Computed values

Crystal; Space group; Case; Method; Result; measured
MnFe2Co4Pt2; P3m1; +2% biaxial strain in the (0001) plane, other dimensions held; GGA-PBEsol; net moment 1.74 μB/atom; -
chalcopyrite AgInSe2; I-42d, tetragonal; -0.5% biaxial strain in the (110) plane; PET-OMAD-S (machine-learned potential); volume 27.2 Å³/atom; unstrained AgInSe2 (I-42d): volume = 27.27 Å³/atom (diffraction)
Sc2CuIn3; P3m1, trigonal; -; HSE; energy of formation -0.40 eV/atom; -
Fe3IrSi4; R3, rhombohedral; -; rMS-RPBEl; "density of states within about 0.2 eV of the Fermi level 0.726 states/eV per atom; spin polarisation near the Fermi level -36.77 %; largest spin moment on one atom 1.026 μB"; -